Calculated properties

Sr8RuIr3 in Pm-3m (uniaxial [111] strain of +2%) was studied in HSE06, where its density of states within about 0.4 eV of the Fermi level equals 0.602 states/eV per atom, its energy relative to the unstrained cell equals 0.496 meV/atom and its uniaxial stress, positive in tension equals 0.294 GPa.
rhombohedral lanthanum aluminum oxide (uniaxial [1-100] strain of -1.2%) was studied in r2SCAN+SOC, where its calculated band gap equals 4.2 eV. As measured, unstrained LaAlO3 (R-3c) has a band gap of 5.6 eV (single crystal, optical measurement).
Within PBEsol, Ba2Zn4Bi3P in C222 (+3% biaxial strain parallel to (001)) is found to have a calculated band gap of 0.0 eV.
Within PBEsol, Ta2Ti2VN5 in P-6m2 (remark: without LO-TO splitting) is found to have a highest zone-center phonon of 646 cm⁻¹.